Computed values

Formula  Space group  Case  Method  Remark  Heat of formation [eV per atom]  experiment
Al2SbAs  R-3m  -  r²SCAN  -  -0.16  -
Zn2InAs2  I4/mmm  -  PET-OMAD-S (machine-learned potential)  -  -0.01  -
antiperovskite Ba3SnO  Pm-3m  -  rMS-RPBEl  -  -1.39  -
Zn₃STe₂  Imm2, orthorhombic  -  PBEsol  -  -0.51  -
Y₄ZrN₅  I4/m, tetragonal  -  r²SCAN  -  -2.03  -
MnCo₂PdNi₄  P-4m2, tetragonal  -  optPBE-vdW  doubtful: it includes the strain energy of another functional's geometry  0.04  -
NiCu₆Ge  P-6m2, hexagonal  -  r²SCAN  -  0.02  -
2H-tantalum(IV) telluride  -  -  RPA@r2SCAN  -  -0.42  -
Ag₂Ni₂TeO₆  C2/m, monoclinic  -  PBEsol  -  -0.63  -
ScTi4In5  P4/mmm  -  MS0  doubtful: it includes the strain energy of another functional's geometry  -0.34  -
Ag5Cu4  I4/mmm  -  BEEF-vdW  doubtful: it includes the strain energy of another functional's geometry  0.06  -
CsMnFeO₆  P-31c, trigonal  -  MS0  not the ground state; doubtful: it includes the strain energy of another functional's geometry  -1.37  -
Sc₆AlN₇  I4/mmm, tetragonal  -  PBEsol  -  -1.94  -
Cd₂HgO₃  Imm2, orthorhombic  -  GAM  -  -0.65  -
zinc carbodiimide  P6₃/mmc, hexagonal  -  PET-OMat-S (machine-learned potential)  -  -0.08  -
Cd₂Pb₂SSe₂Te  Amm2, orthorhombic  -  PBEsol  -  -0.35  -
TiVMo₂O₆  R3, rhombohedral  -  PBEsol  doubtful  -2.18  -
ordered Rb₀.₈Cs₀.₂H  R-3m, rhombohedral  -  vdW-DF2  doubtful: it includes the strain energy of another functional's geometry  -0.32  -
SnSSe  P2  -  HSE06+D3(BJ)  -  -0.41  -
Nb₆MoCo₅  Immm, orthorhombic  -  PBEsol  -  -0.04  -
GeBi₆Te₁₀  R-3m, rhombohedral  -  rMS-RPBEl  doubtful: it includes the strain energy of another functional's geometry  -0.19  formation enthalpy -312.8 kJ/mol (powder, 298 K, EMF of concentration cells)
AlIrNiGa  F-43m  -  PET-OMat-S (machine-learned potential)  -  -0.56  -
MgAg₂TeSe₄  Imma, orthorhombic  Imma atomic arrangement with 46% mixed pairs  WC  doubtful: it includes the strain energy of another functional's geometry  -0.35  -
MgSc₃Ni₂  P4/mmm, tetragonal  -  r²SCAN  -  -0.35  -